DFT results

At the HSE06 level, ordered Cd0.5Hg0.25Zn0.25S [R3m, No. 160] (+1% uniaxial strain along [1-100]) shows a calculated Eg^dir of 1.548 eV, a strain energy Es of 0.427 meV/atom and a stress along the uniaxial loading direction (positive for tension) of 0.572 GPa. According to LAK, VGaFe2 [P4/mmm, No. 123] (remark: doubtful: it includes the strain energy of another functional's geometry) has a heat of formation of 0.2 eV/atom. At the MS-PBEl level, MgVRu2 [P4/mmm, No. 123] shows a heat of formation of -0.3 eV/atom. According to r2SCAN, NiSn4 [I4/mmm, No. 139] (+2.4% biaxial strain in the (001) plane) has a lattice parameter a of 4.491 Å, a c-axis lattice parameter of 12.17 Å, a density of 7.217 g/cc, a mean nearest-neighbour distance of 2.729 Å, a minimum first-shell distance around Sn of 2.729 Å and a distance from tin to the furthest atom in its first coordination sphere of 3.175 Å. According to HISS+SOC, Mg2Ge2P3Sb [C2] has an electron effective mass m* of 0.28 m_0. At the rVV10 level, Mo3SnS7Te [P3m1, No. 156] (+1% uniaxial strain along [1-100]) shows a softest optical mode frequency at q = 0 (negative if unstable) of 12.92 cm-1. According to MEAM (force field), Pd4Ni [I4/mmm] (+2% uniaxial strain along [110]) (remark: without LO-TO splitting) has a highest optical phonon frequency at Γ of 228 cm-1. According to PBEsol, Sc2FeCuCo4C2 [I4/mmm, No. 139] (remark: without LO-TO splitting) has a highest optical phonon frequency at Γ of 723 cm-1. At the r2SCAN level, TaNi2Ge3 [P4/mmm] shows a volume per atom of 14 Å³/atom. At the vdW-DF3-opt2 level, Zr4InSiN2 [P-6m2, No. 187] shows a volume per atom of 16 Å³/atom. According to DD-r2SCANH, CsNaSeF6 [P312, No. 149] has a calculated Eg^dir of 8.666 eV. At the LDA level, SrLi2 [P6/mmm] shows a D(E) averaged from about 0.2 eV below to about 0.2 eV above EF of 0.622 states/eV per atom and a mean Fermi velocity ⟨vF⟩ of 5.700 10⁵ m/s. According to LDA (VWN), CrP [I41md] (on the lattice of VP) has a D(E) averaged from about 0.2 eV below to about 0.2 eV above EF of 1.073 states/eV per atom, a mean Fermi velocity ⟨vF⟩ of 2.178 10⁵ m/s and a max. atomic spin moment ms of 0.000 μB. According to BEEF-vdW, ordered Mg0.75Cd0.25O [P-6m2, No. 187] has an electron effective mass m* of 0.30 m_0. According to LDA, MgZnS2 [I41/amd] has a calculated Eg^dir of 1.386 eV. According to Stillinger-Weber (force field), Hg2ZnSe2Te [I-4m2, No. 119] has a c44 of 20.48 GPa, an isotropic Poisson ratio (VRH) of 0.351, a polycrystalline P-wave velocity of 3.121 km s⁻¹, a vt (polycrystal) of 1.497 km s⁻¹ and a Debye temperature from elastic constants of 165.4 K. According to HISS, LaPd2In [R-3m, No. 166] (remark: without LO-TO splitting) has a highest optical phonon frequency at Γ of 168 cm-1. According to r2SCAN, In3Al [Cmmm] has a density of 6.433 g/cc, a mean nearest-neighbour distance of 3.206 Å, a lattice parameter a of 6.644 Å, a b of 8.780 Å, a c-axis lattice parameter of 3.288 Å and an In-site bond length averaged over the 12 nearest neighbours of 3.239 Å. According to PBEsol, CuBiOTe [P4/nmm] (-1.5% uniaxial strain along [100]) has a D(E) averaged from about 0.2 eV below to about 0.2 eV above EF of 0.100 states/eV per atom, a strain energy Es of 1.327 meV/atom and a stress along the uniaxial loading direction (positive for tension) of -1.471 GPa. At the PBEsol level, OsCuAl [P4/nmm, No. 129] shows a softest optical mode frequency at q = 0 (negative if unstable) of 83.53 cm-1. According to r2SCAN, CaGe [Cmcm, No. 63] (+1.5% biaxial strain in the (001) plane) has a distance from germanium to the furthest atom in its first coordination sphere of 2.586 Å and a strain along the (001) plane normal of -0.759 %. At the MS-B86bl level, BaAg2SiSe4 [I-42m, No. 121] (+1% biaxial strain in the (001) plane) shows a volume per atom of 27 Å³/atom. According to LDA, ordered Si0.5Ge0.5 [P63mc, No. 186] (+1% biaxial strain in the (10-10) plane, other dimensions held) has a softest optical mode frequency at q = 0 (negative if unstable) of 65.38 cm-1. At the r2SCAN level, TaVNb2W2C6 [Amm2] (remark: doubtful: the cell and its end members may not have kept one structure) shows an alloy formation enthalpy from the I4mm parent compounds TaNbWC3 and VNbWC3 of 7.094 meV/atom. At the GFN1-xTB (tight binding) level, rock salt gallium nitride (+1.5% biaxial strain in the (110) plane) shows a volume per atom of 11 Å³/atom. In the lab, unstrained GaN (P63mc) shows a volume of 11.52 Å³/atom (diffraction). According to r2SCAN+SOC, CaGa2Al2 [P4/nmm, No. 129] has a volume per atom of 20 Å³/atom. In the lab, CaGa2Al2 (I4/mmm) shows a volume of 20.16 Å³/atom (diffraction). At the PBEsol level, CoSnSi [P21/m] shows a D(E) averaged from about 0.2 eV below to about 0.2 eV above EF of 0.366 states/eV per atom, a G_VRH of 46.73 GPa, a Young's modulus (Voigt–Reuss–Hill average) of 124.6 GPa, an isotropic Poisson ratio (VRH) of 0.333, a polycrystalline P-wave velocity of 5.038 km s⁻¹ and a vt (polycrystal) of 2.521 km s⁻¹. At the PBEsol level, ordered Cd0.5Hg0.5S0.5Se0.5 [P3m1, No. 156] shows a heat of formation of -0.4 eV/atom. At the SevenNet-0 (machine-learned potential) level, KNa2TlBrCl3 [Pm, No. 6] (+1.5% biaxial strain in the (001) plane) shows a strain energy Es of 1.114 meV/atom and a mean biaxial stress (tension positive) of 0.405 GPa. At the r2SCAN level, ordered Zn0.5Cd0.5Cl2 [P2221, No. 17] (remark: doubtful: two programs disagree under PBEsol) shows a lattice parameter a of 5.572 Å and a c-axis lattice parameter of 5.495 Å. According to r2SCAN, HfGeSe4 [I41/a, No. 88] (+2.4% uniaxial strain along [100], other dimensions held) has a mean nearest-neighbour distance of 2.503 Å, a minimum first-shell distance around Hf of 2.723 Å and a distance from hafnium to the furthest atom in its first coordination sphere of 2.921 Å. At the HSE12s level, Mn3Co4Ru2Bi3 [Imm2, No. 44] shows a total magnetic moment per atom of 1.7 μB/atom.